First-principles data

We ran r²SCAN on Ge_S in hexagonal β-CuCNS (1 in 8) and found that its calculated width of the largest electronic gap close to EF is 1.085 eV and its calculated energy separation between the highest filled and lowest empty states is 0.000 eV. In the lab, undoped CuCNS (P63mc) shows a band gap of 3.6 eV. When Br_Se in Cu3AsSe4 (space group P-43m) (1 in 16) is calculated with optPBE-vdW, the near-Fermi-level density of states (DOS, window half-width ≈ 0.4 eV) is 0.470 states/eV per atom. When Pb_Ta in γ′-Co3Ta (1 in 8) is calculated with r²SCAN, the lattice parameter along the a axis is 3.616 Å, the avg. dopant–NN distance (12 neighbors) is 2.610 Å and the volume change per atom is 1.337 %. When neutral V_Ba (site 2 of 2) in barium indate (space group C2/c) (36-atom cell) is calculated with vdW-DF2 (remark: doubtful: the moment doesn't fit the electron count, so bands are partly filled on this k-mesh), the M_tot per cell is 1.866 μB and the largest on-site spin moment is 0.567 μB. We ran PBEsol+D3(BJ) on Ga4SrO7 (space group C2/c) and found that its calculated width of the largest electronic gap close to EF is 2.563 eV and its calculated energy separation between the highest filled and lowest empty states is 2.563 eV. When Ag substituting for Ir in BaIrNiSi2 (space group I-4m2) (1 in 5) is calculated with vdW-DF, the near-Fermi-level density of states (DOS, window half-width ≈ 0.4 eV) is 0.547 states/eV per atom. When Sc6ZnBi2 (space group P-62m) is calculated with BEEF-vdW, the calculated E_gap is 0.00 eV. We ran PBEsol on the (100) face of GaNiLa2Si2 (space group Imm2) (6.2 Å film) and found that its surface energy per unit area is 1.43 J/m^2. We ran r²SCAN on V substituting for Ge in half-Heusler TiPtGe (space group F-43m) (25% V) and found that its lattice parameter along the a axis is 5.990 Å, its avg. dopant–NN distance (4 neighbors) is 2.586 Å and its volume change per atom is 2.033 %. When Al4AgYGe2 (space group R-3m) is calculated with EV93, the near-Fermi-level density of states (DOS, window half-width ≈ 0.4 eV) is 0.235 states/eV per atom. When a neutral Si vacancy in BaSi2 (space group P4332) (48-atom cell, Ba-rich) is calculated with rev-vdW-DF2 (remark: doubtful: it includes the strain energy of another functional's geometry), the ΔEf is 0.40 eV. When the (100) face of AlScGe (space group Cmcm) (7.9 Å film) is calculated with mBEEF, the work function is 3.93 eV.